Calculated properties

With DFT (PBEsol), we obtain for PtCu2Al2 (R3m) a volume of 14 Å³ per atom.

Calculations on Cs₃Bi (Fm3̄m) with DFT (PBEsol) yield a volume of 49 Å³ per atom.

With DFT (r2SCAN), we obtain for GeScSbSe₂Te₂ (I4̄m2) (+2.4% [001] uniaxial strain) a volume of 29 Å³ per atom.

Calculations on IrNiSi₂ (P4mm) with PET-OMat-S (machine-learned potential) yield a volume of 13 Å³ per atom.

Calculations on Si₂GeO₆ (C2) (biaxial ε∥ = +2.4%, (001) plane) with DFT (PBEsol) yield a volume of 14 Å³ per atom.

With DFT (PBE), we obtain for Cr2Tl (I4/mmm) (+1% uniaxial strain along [001]) a volume of 15 Å³ per atom.

Calculations on HgMgTe₂ (R3m) with DFT (LDA) yield a volume of 33 Å³ per atom.

Calculations on WReSe₄ (P6̄m2) (1 GPa) with DFT (LDA) yield a volume of 19 Å³ per atom.

As measured, SrPb3 (P4/mmm) has a volume of 30.84 Å³/atom (diffraction). With DFT (r2SCAN), we obtain for SrPb₃ (Pm3̄m) a volume of 31 Å³ per atom.

With PET-OMat-S (machine-learned potential), we obtain for BiRuO3 (R3c) a volume of 12 Å³ per atom.

With PET-MAD-S 1.6 (machine-learned potential), we obtain for ZnSiN₂ (Ima2) a volume of 12 Å³ per atom.

In the lab, unstrained Si2N2O (Cmc21) shows a volume of 11.76 Å³/atom (diffraction). With DFT (PBEsol), we obtain for Si2N2O (Cmc21) (+2% biaxial strain in the (100) plane) a volume of 12 Å³ per atom.

With DFT (PBEsol), we obtain for Sc₂In₃AlN₆ (Pmm2) (4 GPa) a volume of 11 Å³ per atom.

Calculations on Pb₂NbSnO₆ (P4/mmm) with SevenNet-l3i5 (machine-learned potential) yield a volume of 14 Å³ per atom.

With DFT (PBE), we obtain for Ni₄FeRu₃ (R3̄m) (7.5 GPa) a volume of 12 Å³ per atom.

In the lab, MgSO4 (Cmcm) shows a volume of 11.03 Å³/atom (300 K, diffraction). Calculations on alpha-MgSO₄ with MACE-MPA-0 (machine-learned potential) yield a volume of 11 Å³ per atom.

As measured, Al (Fm-3m) has a volume of 16.60 Å³/atom (diffraction). With DFT (r2SCAN), we obtain for Al (Fm-3m) (started as fcc) a volume of 16 Å³ per atom.

Calculations on BaSrZrTiO6 (Pmm2) with MACE-MPA-0 (machine-learned potential) yield a volume of 14 Å³ per atom.

With rev-vdW-DF2, we obtain for CrSe2 (P-3m1) (-1.5% biaxial strain in the (0001) plane) a volume of 19 Å³ per atom.

When Co (Fm-3m) is measured, the volume is 11.13 Å³/atom (291 K, diffraction). Calculations on face-centered cubic Co (FM state) with DFT (PBE) yield a volume of 11 Å³ per atom.

Calculations on OsAgS₃ (R3c) (biaxial ε∥ = +2%, (0001) plane) with DFT (PBE) yield a volume of 18 Å³ per atom.

With SevenNet-l3i5 (machine-learned potential), we obtain for Mn₂Pd₃Ag₃ (I4mm) (+0.75% [001] uniaxial strain) a volume of 16 Å³ per atom.

Calculations on Hf₂Zr₂N₃ (R3m) with PET-OMat-S (machine-learned potential) yield a volume of 14 Å³ per atom.

Calculations on WMoSeTe3 (P3m1) with rev-vdW-DF2 yield a volume of 24 Å³ per atom.

With GFN1-xTB (tight binding), we obtain for W₆ZnSiSe₆ (P6̄) a volume of 20 Å³ per atom.

Calculations on TaTiIr₄ (F4̄3m) with DFT (PBEsol) yield a volume of 16 Å³ per atom.

Calculations on SnSiO4 (Cmmm) (-1.5% biaxial strain in the (001) plane) with PW91 yield a volume of 10 Å³ per atom.

In the lab, LuTe (Fm-3m) shows a volume of 26.48 Å³/atom (diffraction). Calculations on rock-salt LuTe (Fm3̄m) with DFT (PBEsol) yield a volume of 26 Å³ per atom.

With vdW-DF, we obtain for CoCu₃ (Cmme) a volume of 12 Å³ per atom.

In experiments on NbTe2 (C2/m), the volume is 26.20 Å³/atom (diffraction). With rev-vdW-DF2, we obtain for NbTe₂ (R3m) a volume of 26 Å³ per atom.

As measured, unstrained Al2O3 (Pna21) has a volume of 9.03 Å³/atom (diffraction). With rigid-ion Morse (force field), we obtain for Al2O3 (Pna21) (+2.4% biaxial strain in the (010) plane) a volume of 9 Å³ per atom.

Experiment gives unstrained LaAlO3 (Pm-3m) a volume of 11.08 Å³/atom (diffraction). Calculations on cubic perovskite LaAlO₃ (biaxial ε∥ = +2.4%, (001) plane) with r2SCAN+rVV10 yield a volume of 11 Å³ per atom.